Simulation summary

Q: What does TM give for lanthanum hafnium zirconium oxide (La₂HfZrO₇) (space group Cm, #8)?
A: The formation energy is -3.45 eV/atom.

Q: What does r2SCAN+rVV10 give for the Ti-Ir-Co compound Ti₂IrCo₅ (space group Amm2, #38)?
A: The volume is 11.7 Å³/atom.

Q: What does PET-OMat-S (machine-learned potential) give for gold tin antimonide (AuSnSb₂) (space group Cmmm, #65) (at 0.5 GPa)?
A: The lowest optical phonon at the zone centre (negative if imaginary) is 52.43 cm⁻¹.

Q: What does r2SCAN give for the Ir-Pt-Cu-Al compound Ir₂PtCuAl₄ (space group C222, #21)?
A: The density of states within about 0.2 eV of the Fermi level is 0.297 states/eV per atom.

Task: estimate the PBEsol result for the Pt-Ag compound PtAg₃ (space group Pm3̄m, #221) (+2% uniaxial strain along [001], other dimensions held).
Answer: lowest optical phonon at the zone centre (negative if imaginary) 110.5 cm⁻¹

Task: estimate the r2SCAN+D3(BJ)-ATM result for CsK₄CuO₂Se (space group P4/mmm, #123) (+0.75% uniaxial strain along [001]).
Answer: static dielectric constant 8.0

Q: What does HSE06+D3(BJ) give for akimotoite (MgSiO₃)?
A: The calculated band gap is 8.30 eV.
Experiment gives MgSiO3 (enstatite, Pbca) a band gap of 8.8 eV (300 K, normal-incidence specular reflectance).

Q: What does PET-OMAD-S (machine-learned potential) give for In₅N₂As₂Sb (space group R3m, #160)?
A: The lowest optical phonon at the zone centre (negative if imaginary) is 20.61 cm⁻¹.

Task: estimate the r2SCAN result for Hf₄N₂AsSb (space group P6̄m2, #187).
Answer: resistivity from phonons at 300 K (in the basal plane) 42.05 μΩ cm, resistivity from phonons at 300 K (along c) 46.79 μΩ cm, electron-phonon coupling constant λ 0.506 and electrons' mean free path at 300 K 6.199 nm

Task: estimate the rMS-RPBEl result for Bi4TeSO12 (space group C222).
Answer: formation energy -0.99 eV/atom

Task: estimate the AM05 result for YScV2O8 (space group I-4).
Answer: calculated band gap 2.39 eV

Task: estimate the optB88-vdW result for the Rh-Pt-Cu-Al compound Rh₂PtCuAl₄ (space group R3̄m, #166).
Answer: density of states within about 0.2 eV of the Fermi level 0.293 states/eV per atom

Task: estimate the rMS-RPBEl result for the Ca-Au compound Ca₂Au (space group Cmce, #64) (+1% uniaxial strain along [100]).
Answer: density of states within about 0.2 eV of the Fermi level 0.759 states/eV per atom

Task: estimate the optB88-vdW result for LiAg2NbSe2S2 (space group P2) (remark: doubtful).
Answer: mean electron effective mass 1.18 m_e

Q: What does r2SCAN+SOC give for AgHg₂GaSe₂S₂ (space group Cm, #8)?
A: The formation energy is -0.37 eV/atom.

Task: estimate the optB88-vdW result for iridium selenide (IrSe₂) (space group P4₂/mnm, #136).
Answer: volume 21.5 Å³/atom
Experimentally, IrSe2 (Pnma) has a volume of 19.35 Å³/atom (diffraction).

Q: What does r2SCAN+D3(BJ) give for LiNaMoSe4 (space group I-4) (remark: doubtful: it relaxed to a cell whose proportions differ from the given one's by over 8%)?
A: The calculated band gap is 1.29 eV.

Task: estimate the HSEsol result for ordered CeMnSi₀.₂₅Ge₀.₇₅ (space group I4mm, #107).
Answer: calculated band gap 0.00 eV

Q: What does r2SCAN give for SrCdOTe (space group P6₃mc, #186)?
A: The lowest optical phonon at the zone centre (negative if imaginary) is 38.61 cm⁻¹, the mean electronic relative permittivity is 5.481 and the long-wavelength refractive index (mean over directions) is 2.341.

Q: What does r2SCAN give for calcium zinc oxide (Ca₃ZnO₄) (space group Cmmm, #65)?
A: The volume is 12.8 Å³/atom.

Task: estimate the MACE-MPA-0 (machine-learned potential) result for PbSi₆C (space group P4̄2m, #111) (remark: doubtful: it relaxed to a cell whose proportions differ from the given one's by over 8%).
Answer: shear modulus (Hill average) 20.37 GPa, Young's modulus (Hill average) 56.18 GPa, elastic constant C11 113.4 GPa, elastic constant C12 79.79 GPa, elastic constant C13 65.57 GPa and elastic constant C33 76.78 GPa

Task: estimate the PBE0+SOC result for Ba₄PTe₂I (space group I4/mmm, #139).
Answer: calculated smallest direct gap 2.168 eV

Task: estimate the HSE06 result for the Mg-Pd compound Mg₂Pd (space group P3̄m1, #164).
Answer: density of states within about 0.2 eV of the Fermi level 0.320 states/eV per atom

Q: What does r2SCAN+D3(BJ) give for As₂Se₃ (space group C2/m, #12)?
A: The lattice constant a is 13.64 Å, the lattice constant b is 3.731 Å, the lattice constant c is 9.489 Å, the density is 5.339 g/cm³, the mean distance to the nearest neighbour is 2.480 Å and the β of the conventional cell is 94.91 °.
Measurements on it find a = 13.37, b = 3.73, c = 9.31 Å (powder, diffraction, on the paper's own axes). Measurements on As2Se3 (amorphous) find a density of 4.56 g/cm³.